[HSE06+D3] PbRuO3 in P21/m, at 8 GPa: calculated direct band gap = 1.002 eV, hole effective mass (harmonic mean over directions) = 0.528 m₀
[hybrid DFT (HSE06)] Fe2Sn in #164, spins ferromagnetic: calculated energy gap = 0.00 eV
[GAM] Li4SnSiS6 in Cm: calculated energy gap = 1.77 eV
[PET-MAD-S 1.6 (machine-learned potential)] Zr6CuP2 in #189: bulk modulus B_0 = 125 GPa
[r²SCAN+rVV10] CaCoIn in Pnma, on the lattice of CaRhIn: magnetic moment per atom = 0.55 Bohr magnetons per atom
[DFT-PBEsol] SrSi4O9 in P-6c2: enthalpy of formation = -2.95 eV/atom
[OFR2] Ta4Ru3Co in #139: magnetic moment per atom = 0.18 Bohr magnetons per atom
[DFT-PBEsol] Sc4PdNi3 in R-3m: density of states N(E) averaged over approximately E_F ± 0.2 eV = 0.679 states/eV per atom
[BEEF-vdW] Ta8Ru3Zn in P4/mmm: calculated energy gap = 0.00 eV
[DFT-PBEsol] Ag3AsSe3 in #161: enthalpy of formation = -0.05 eV/atom [measured: formation enthalpy = -101.8 kJ/mol, or -0.1507 eV/atom (powder, 298 K, EMF with solid electrolyte)]
[PBEsol+SOC] CrPd8 in #139, spins alternating (110) planes: density of states N(E) averaged over approximately E_F ± 0.4 eV = 1.351 states/eV per atom, maximum spin magnetic moment on a single atom = 2.520 Bohr magnetons, maximum absolute m_orb over all atomic sites = 0.055 Bohr magnetons, energy relative to the FM-initialized state = 0.89 meV per Cr atom
[OFR2] Nb2Fe3Mo in #166: density of states N(E) averaged over approximately E_F ± 0.2 eV = 1.317 states/eV per atom
[hybrid DFT (HSE06)] ZnMn2TiO6 in #146, -1.5% biaxial strain in the (0001) plane (remark: doubtful): electron effective mass m* = 2.34 m₀
[DFT-PBEsol] SrIr3In2 in #191: enthalpy of formation = -0.13 eV/atom
[r²SCAN+D3(BJ)] CSe2 in P42/mnm: bulk modulus B_0 = 5 GPa
[HSE06+D3] C14H8Se2 in #14: lattice parameter a = 11.91 Å, cell length b = 6.062 Å, lattice constant c = 8.360 Å, volumetric mass density = 1.940 g cm⁻³, average nearest-neighbour interatomic distance = 1.225 Å, angle β between the conventional lattice vectors a and c = 108.6 ° [measured: a = 12.037, b = 6.025, c = 8.42 Å (on the paper's own axes)]
[MACE-MPA-0 (machine-learned potential)] Au2AsPSe8 in #81 (remark: doubtful: it relaxed to a cell whose proportions differ from the given one's by over 8%): mean atomic volume = 27.6 Å^3/atom
[DFT-PBEsol] Eu6Pt2Au in P-31m: mean atomic volume = 33.0 Å^3/atom
[N12-SX] HfAgZn2 in #225: density of states N(E) averaged over approximately E_F ± 0.2 eV = 0.353 states/eV per atom, average Fermi velocity = 6.953 10⁵ m/s
[hybrid DFT (HSE06)] MgGe2Sn2O5 in #8, on the lattice of MgCd2Sn2O5 (remark: doubtful: a control may not isolate what it is meant to, or may not be quite as described): electron effective mass m* = 0.54 m₀
[hybrid DFT (HSE06)] TiNb4C4 in #87, +1% uniaxial strain along [110]: density of states N(E) averaged over approximately E_F ± 0.2 eV = 0.362 states/eV per atom
[hybrid DFT (HSE06)] MgHg2Be2Te5 in R3m, at 2 GPa: calculated energy gap = 1.46 eV
[AM05] SrMg2P2O8 in #148 (remark: doubtful: it includes the strain energy of another functional's geometry): enthalpy of formation = -2.67 eV/atom
[hybrid DFT (HSE06)] Zn3STe2 in #1: calculated direct band gap = 1.414 eV